r²SCAN+SOC gives CaLaAu4 intermetallic (space group Imm2) a volume of 23.0 Å³/atom. GFN1-xTB (tight binding) predicts that Nb6Cr intermetallic (space group C2/m) (-0.5% uniaxial strain along [100]) has a volume of 17.4 Å³/atom. HSE06 gives Sc3Cd3Sb3SeS2 (space group Cm) a formation energy of -0.76 eV/atom. r²SCAN0 predicts that Ga3In2As2Sb3 (space group R3m) (-1% biaxial strain in the (10-10) plane) has an energy relative to the unstrained cell of 2.399 meV/atom and a mean in-plane stress, positive in tension of -1.364 GPa. PBEsol+DMFT gives Mg3Mn2HgS6 (space group P3m1) (remark: not the ground state) a largest lasting moment of a d shell in the paramagnet of 4.806 μB and a largest instantaneous moment of a d shell of 4.826 μB. PBEsol predicts that SiGe3N4O2 (space group P1) has an electron effective mass of 0.37 m_e. PBEsol gives YRuZn intermetallic (space group P-6m2) a bulk modulus of 111 GPa. LDA gives K2Na2SeTe (space group P4mm) a computed band gap of 1.68 eV. HSE06 predicts that TiIrRhPt (space group Pmmm) has a density of states within about 0.2 eV of the Fermi level of 0.302 states/eV per atom, a mean Fermi velocity of 7.111 10⁵ m/s, a shear modulus (Hill average) of 184.2 GPa, a Young's modulus (Hill average) of 457.1 GPa, a Poisson's ratio (Hill average) of 0.241 and a longitudinal speed of sound in a polycrystal of 5.848 km/s. HISS gives TaW5 intermetallic (space group Cmmm) a computed band gap of 0.00 eV. r2SCAN predicts that aluminum nitride (AlN) (-1% uniaxial strain along [0001]) has an energy relative to the unstrained cell of 1.105 meV/atom and a uniaxial stress, positive in tension of -3.367 GPa. PET-OMat-S (machine-learned potential) predicts that NaH3N3C3O3Cl (space group R3m) (-1.5% biaxial strain in the (0001) plane) has a volume of 14.5 Å³/atom. rVV10 predicts that tin platinum sulfide (Sn2PtS6) (space group P-3m1) has an electron effective mass of 0.42 m_e. HSE06 predicts that NbSnS2Se2 (space group P-3m1) has a density of states within about 0.2 eV of the Fermi level of 0.323 states/eV per atom. PET-MAD-S 1.6 (machine-learned potential) predicts that ZnCu2SiS2Te2 (space group C2) (+0.75% biaxial strain in the (001) plane) has an energy relative to the unstrained cell of 0.800 meV/atom and a mean in-plane stress, positive in tension of 0.770 GPa. LDA gives half-Heusler CoTiAs (space group F-43m) a volume of 13.8 Å³/atom. PET-OMat-S (machine-learned potential) gives lead cadmium tin selenide (Pb2CdSnSe4) (space group R-3m) a lowest optical phonon at the zone centre (negative if imaginary) of 31.93 cm⁻¹. PET-MAD-S 1.6 (machine-learned potential) gives NaBrF2 (space group P63/mmc) a formation energy of -1.85 eV/atom. rVV10 gives NaSnCl3 (space group Cmc21) (remark: without LO-TO splitting) a highest zone-center phonon of 237 cm-1. PBEsol predicts that ScAlN2 (space group I41/amd) (-4.5% biaxial strain in the (110) plane) has a lowest optical phonon at the zone centre (negative if imaginary) of 106.5 cm⁻¹. GW (G0W0 from HSE06) gives magnesium gallium selenide (MgGa2Se4) (space group I-42m) a computed smallest direct gap of 2.765 eV. Experimentally, MgGa2Se4 (defect chalcopyrite-like, tetragonal, I-4) has a band gap of 2.96 eV (powder, 300 K, UV-Vis-NIR diffuse reflectance). r2SCAN predicts that BaWO4 (space group I41/amd) has a formation energy of -2.83 eV/atom. Experiment gives BaWO4 (I41/a) a formation enthalpy of -407.7 kcal/mol (298 K). r²SCAN+SOC gives A15 AuV3 (+1.2% biaxial strain in the (001) plane) (remark: doubtful: the average over energy may be far from the value at the Fermi level itself, and can even change the other way) a density of states within about 0.2 eV of the Fermi level of 1.635 states/eV per atom. PBEsol gives titanium carbide (Ti4C3) (space group R3m) a density of states within about 0.2 eV of the Fermi level of 0.522 states/eV per atom.